DFT results

Compound	Symmetry	Case	Functional	Remark	V/N [Å³/atom]	lab value
monoclinic NbWSi4	C2/m, no. 12	(100) biaxial strain, ε = +0.75%	PET-OMat-S (machine-learned potential)	-	14.4	-
tetragonal VWN2Se2	P4/mmm, no. 123	-	PBE+D3(BJ)	-	14.0	-
rhombohedral Sn3SiGe4	R3, no. 146	(0001) biaxial strain, ε = +2%	PBEsol	-	24.0	-
orthorhombic Ag2Cu2Al	Immm, no. 71	(100) biaxial strain, ε = +2.4%	EAM (force field)	-	15.6	-
hexagonal WS2	P63/mmc, no. 194	-	PBE+D3(BJ)	-	17.4	volume 17.68 Å³/atom (diffraction)
NiAs-type VP	-	-	PBEsol	-	13.0	volume 13.62 Å³/atom (diffraction)
NiAg3	Pm-3m	-	PBE	-	16.0	-
monoclinic HfZrI8	P2, no. 3	-	PBE+D3(BJ)	-	39.8	-
tetragonal KVO2	P4/mmm, no. 123	-	PBE	-	13.1	-
trigonal GaAlN2	P3m1, no. 156	(0001) biaxial strain, ε = -3%	PET-OMAD-S (machine-learned potential)	-	10.4	-
monoclinic Hf4AuCu	C2/m, no. 12	(001) biaxial strain, ε = -2%	PBEsol	-	18.7	-
δ-HfN	-	-	PBEsol	doubtful	11.4	volume 11.53 Å³/atom (diffraction)
beta-Y2Si2O7	-	+3% [001] uniaxial strain	r2SCAN	-	13.2	unstrained Y2Si2O7 (C2/m): volume 12.91 Å³/atom (100 K, diffraction)
BaHfH6	R-3m	-	r2SCAN	-	9.2	-
Pb4SnSe5	I4/mmm	-1.2% biaxial strain in the (001) plane	GFN1-xTB (tight binding)	-	24.6	-
monoclinic Ga4N3F3	C2, no. 5	-	PET-MAD-S 1.6 (machine-learned potential)	-	10.7	-